Calculated properties

According to PET-MAD-S 1.6 (machine-learned potential), Mg4PTe2Br (Pmm2) has a compression modulus of 30 GPa.
At the PBEsol level, a two-dimensional structure of WMoS4 (+3% uniaxial strain in its plane, at right angles to a shortest lattice vector, other dimensions held) shows a ΔE vs. the undeformed cell of 10.61 meV per atom and an in-plane uniaxial stress (+ tensile, − compressive) of 4.004 N/m.
According to r2SCAN, Cd3S2Se (No. 8) has an electron effective mass of 0.13 m_0.
At the r2SCAN level, Co2ZnO3 (No. 12) (spins ferromagnetic) shows a maximum local spin moment of 2.610 μ_B.
According to MEAM (force field), Ni3Cu4 (No. 12) has a Hill shear modulus of 67.69 GPa, a Hill Young's modulus EH of 178.2 GPa, a ν_VRH of 0.316, an aggregate compressional wave velocity VP of 5.308 km/s, a polycrystalline transverse sound velocity of 2.751 km/s and a Debye temperature ΘD from the average sound velocity of 407.2 K.
According to PBE, NbMoO4 (No. 65) has a volume of 12 Å³/atom.
At the PBEsol level, Pt3LiPd (P2/m) shows a volume of 14 Å³/atom.
According to PET-MAD-S 1.6 (machine-learned potential), rocksalt NbN (on the lattice of HfN) has a compression modulus of 182 GPa. In the lab, unstrained NbN (Fm-3m) shows a bulk modulus of 348 GPa.